{"compound": "MgVO₃", "space_group": "Cmcm, No. 63", "system": "Bi_V, substitution level 1/8", "method": "r²SCAN", "length of lattice vector a [angstrom]": 5.228, "cell length b [angstrom]": 10.13, "cell length c [angstrom]": 5.226, "average distance from the dopant atom to the nearest neighboring atom [angstrom]": 2.090, "relative change in mean atomic volume [%]": -0.827}
{"compound": "ThCd₂", "space_group": "P6/mmm, No. 191", "system": "In_Cd, with 4.17% indium", "method": "r²SCAN", "length of lattice vector a [angstrom]": 5.079, "cell length c [angstrom]": 3.412, "mean dopant-site bond length (CN = 3) [angstrom]": 2.960, "relative change in mean atomic volume [%]": -0.079}
{"compound": "LiZn2GaSe4", "space_group": "I-42m", "system": "Ti substituting for Ga, 1 in 4", "method": "r²SCAN", "length of lattice vector a [angstrom]": 5.730, "cell length c [angstrom]": 11.26, "mean dopant-site bond length (CN = 4) [angstrom]": 2.474, "relative change in mean atomic volume [%]": 0.854}
{"compound": "MgCd₃Te₄", "space_group": "P4̄3m, No. 215", "system": "Sb_Te, substitution level 1/16", "method": "r²SCAN", "length of lattice vector a [angstrom]": 6.532, "mean dopant-site bond length (CN = 4) [angstrom]": 2.773, "relative change in mean atomic volume [%]": -0.069}
{"compound": "InGaAl₂N₄", "space_group": "Amm2, No. 38", "system": "O_N (next to 2 Al and 2 Ga), substitution level 1/32", "method": "r²SCAN", "length of lattice vector a [angstrom]": 3.227, "cell length b [angstrom]": 6.466, "cell length c [angstrom]": 9.155, "mean dopant-site bond length (CN = 4) [angstrom]": 2.078, "relative change in mean atomic volume [%]": 0.672}
{"compound": "Ir₇NiGe₄", "space_group": "C2/m, No. 12", "method": "r²SCAN", "length of lattice vector a [angstrom]": 12.07, "cell length b [angstrom]": 3.883, "cell length c [angstrom]": 8.357, "mass per unit volume [g/cm3]": 16.64, "average nearest-neighbour interatomic distance [angstrom]": 2.518, "lattice angle β of the conventional cell [degrees]": 120.2}
{"compound": "Zn3S2Se", "space_group": "Pm", "system": "Cu substituting for Zn (site 6 of 6), 1 in 12", "method": "r²SCAN", "length of lattice vector a [angstrom]": 6.706, "cell length b [angstrom]": 3.855, "cell length c [angstrom]": 9.458, "mean dopant-site bond length (CN = 4) [angstrom]": 2.332, "relative change in mean atomic volume [%]": -0.996}
{"compound": "Ag₂TeS₂Se", "space_group": "Cc, No. 9", "method": "r²SCAN", "length of lattice vector a [angstrom]": 6.966, "cell length b [angstrom]": 11.78, "cell length c [angstrom]": 8.023}
{"compound": "spinel Mg₂VO₄", "system": "Ti_V, substitution level 1/4", "method": "GGA-PBEsol", "length of lattice vector a [angstrom]": 8.340, "mean dopant-site bond length (CN = 4) [angstrom]": 1.836, "relative change in mean atomic volume [%]": 0.466}
{"compound": "AlAsO₄ (aluminum arsenate)", "space_group": "Cmmm, No. 65", "system": "F_O (next to 2 Al and 1 As), substitution level 1/32", "method": "r²SCAN", "length of lattice vector a [angstrom]": 6.064, "cell length b [angstrom]": 6.315, "cell length c [angstrom]": 2.847, "mean dopant-site bond length (CN = 3) [angstrom]": 1.973, "relative change in mean atomic volume [%]": 1.518}
{"compound": "MoReSe4", "space_group": "Pmmn", "method": "r2SCAN+D3(BJ)", "length of lattice vector a [angstrom]": 3.263, "cell length b [angstrom]": 13.01, "cell length c [angstrom]": 5.742, "mass per unit volume [g/cm3]": 8.146, "average nearest-neighbour interatomic distance [angstrom]": 2.501, "mean interlayer distance [angstrom]": 6.507}
{"compound": "corundum-type In2O3", "space_group": "R-3c", "system": "Cu substituting for In, 1 in 12", "method": "HSE06", "length of lattice vector a [angstrom]": 5.451, "cell length c [angstrom]": 14.46, "mean dopant-site bond length (CN = 6) [angstrom]": 2.046, "relative change in mean atomic volume [%]": -2.186}
{"compound": "ThNiAl", "space_group": "P6̄2m, No. 189", "experiment": "a = 7.08 Å (Fe2P type, along a)", "method": "r²SCAN", "length of lattice vector a [angstrom]": 7.017, "cell length c [angstrom]": 4.075, "mass per unit volume [g/cm3]": 9.109, "average nearest-neighbour interatomic distance [angstrom]": 2.744, "minimum atomic pair distance r_min [angstrom]": 2.588}
{"compound": "orthorhombic InS", "space_group": "Pnnm", "system": "Sc substituting for In, 1 in 16", "method": "GGA-PBEsol", "length of lattice vector a [angstrom]": 4.019, "cell length b [angstrom]": 11.13, "cell length c [angstrom]": 3.954, "mean dopant-site bond length (CN = 4) [angstrom]": 2.562, "relative change in mean atomic volume [%]": -4.075}
{"compound": "Nb₂IrRh", "space_group": "P4/mmm, No. 123", "system": "Ta_Nb, substitution level 1/16", "method": "r²SCAN", "length of lattice vector a [angstrom]": 4.041, "cell length c [angstrom]": 3.854, "mean dopant-site bond length (CN = 12) [angstrom]": 2.818, "relative change in mean atomic volume [%]": -0.001}
{"compound": "MoAs (molybdenum monoarsenide)", "space_group": "P3m1, No. 156", "method": "r²SCAN", "length of lattice vector a [angstrom]": 3.349, "cell length c [angstrom]": 3.326}
{"compound": "Hf₃ZrC₂N₂", "space_group": "P4mm, No. 99", "method": "GGA-PBEsol", "length of lattice vector a [angstrom]": 3.225, "cell length c [angstrom]": 9.156}
{"compound": "NbSn₂S₆", "system": "Al_Sn in a sheet, substitution level 1/8", "method": "r²SCAN", "length of lattice vector a [angstrom]": 6.316, "geometric thickness (center to center of the outermost atoms) [angstrom]": 2.858, "mean dopant-site bond length (CN = 6) [angstrom]": 2.462, "ΔA_atom/A_atom [%]": -1.549}
{"compound": "laitakarite (Bi₄Se₃)", "system": "Ag_Bi (3-fold site), substitution level 1/16", "method": "r2SCAN+D3(BJ)", "length of lattice vector a [angstrom]": 4.211, "cell length c [angstrom]": 40.93, "mean dopant-site bond length (CN = 3) [angstrom]": 2.929, "relative change in mean atomic volume [%]": -2.165}
{"compound": "Ge₂N₂O", "space_group": "Cmc2₁, No. 36", "experiment": "a = 9.312, b = 5.755, c = 5.105 Å (diffraction, on the paper's own axes)", "method": "HSE06", "length of lattice vector a [angstrom]": 9.355, "cell length b [angstrom]": 5.790, "cell length c [angstrom]": 5.132}
{"compound": "Y₂Pt₃PdGa₄", "space_group": "C222, No. 21", "system": "Ge_Ga (site 2 of 3), substitution level 1/12", "method": "r²SCAN", "length of lattice vector a [angstrom]": 5.854, "cell length b [angstrom]": 5.880, "cell length c [angstrom]": 10.63, "mean dopant-site bond length (CN = 4) [angstrom]": 2.522, "relative change in mean atomic volume [%]": 0.036}
{"compound": "Si3C2Ge", "space_group": "P1", "system": "Al substituting for Si (site 1 of 6), 1 in 12", "method": "r²SCAN", "length of lattice vector a [angstrom]": 3.249, "cell length b [angstrom]": 5.943, "cell length c [angstrom]": 8.879, "mean dopant-site bond length (CN = 3) [angstrom]": 1.997, "relative change in mean atomic volume [%]": 0.583}
{"compound": "C54 RuAl₂", "system": "Cu_Ru, substitution level 1/8", "method": "r²SCAN", "length of lattice vector a [angstrom]": 4.706, "cell length b [angstrom]": 7.993, "cell length c [angstrom]": 8.820, "mean dopant-site bond length (CN = 10) [angstrom]": 2.654, "relative change in mean atomic volume [%]": 0.580}
{"compound": "Ca₂RuAgO₆", "space_group": "R3, No. 146", "system": "Sr_Ca (site 1 of 2), substitution level 1/14", "method": "r²SCAN", "length of lattice vector a [angstrom]": 5.625, "cell length c [angstrom]": 13.76, "mean dopant-site bond length (CN = 6) [angstrom]": 2.529, "relative change in mean atomic volume [%]": 0.219}
{"compound": "GdSn3", "space_group": "P4/mmm", "system": "Y substituting for Gd, 1 in 8", "method": "GGA-PBEsol", "length of lattice vector a [angstrom]": 4.645, "cell length c [angstrom]": 4.651, "mean dopant-site bond length (CN = 12) [angstrom]": 3.282, "relative change in mean atomic volume [%]": 0.014}
{"compound": "BaCu₂P₄", "space_group": "Fddd, No. 70", "method": "r²SCAN", "length of lattice vector a [angstrom]": 5.436, "cell length b [angstrom]": 10.21, "cell length c [angstrom]": 18.95}
{"compound": "Hf₄SnS₇Se₃", "space_group": "P3m1, No. 156", "system": "Zr_Hf (site 3 of 4), substitution level 1/12", "method": "r2SCAN+D3(BJ)", "length of lattice vector a [angstrom]": 3.678, "cell length c [angstrom]": 29.97, "mean dopant-site bond length (CN = 6) [angstrom]": 2.571, "relative change in mean atomic volume [%]": 0.099}
{"compound": "Pb₃Sn₂S₃Se₂", "space_group": "Cm, No. 8", "method": "r²SCAN", "length of lattice vector a [angstrom]": 7.331, "cell length b [angstrom]": 4.241, "cell length c [angstrom]": 17.49}
{"compound": "TiNbMoAl", "space_group": "P4mm", "method": "r²SCAN", "length of lattice vector a [angstrom]": 3.269, "cell length c [angstrom]": 6.141}
{"compound": "ZrP₂O₆F₂", "space_group": "P3̄, No. 147", "method": "r2SCAN+D3(BJ)", "length of lattice vector a [angstrom]": 5.460, "cell length c [angstrom]": 5.703}
{"compound": "LaYRuPd", "space_group": "F4̄3m, No. 216", "method": "r²SCAN", "length of lattice vector a [angstrom]": 7.053, "mass per unit volume [g/cm3]": 8.239, "average nearest-neighbour interatomic distance [angstrom]": 3.054, "minimum atomic pair distance r_min [angstrom]": 3.054}
{"compound": "LaIn2BiSe4", "space_group": "P2/m", "method": "r²SCAN", "length of lattice vector a [angstrom]": 7.488, "cell length b [angstrom]": 4.327, "cell length c [angstrom]": 7.965}